First-principles data

## rhombohedral diantimony tritelluride (R3̄m, No. 166), at 1 GPa
PBE+D3 results
remark: without LO-TO splitting
top zone-centre optical mode: 163 cm^-1
experiment: Sb2Te3 (rhombohedral, R-3m) at ambient pressure: highest zone-centre phonon 165 cm⁻¹ (Raman spectroscopy)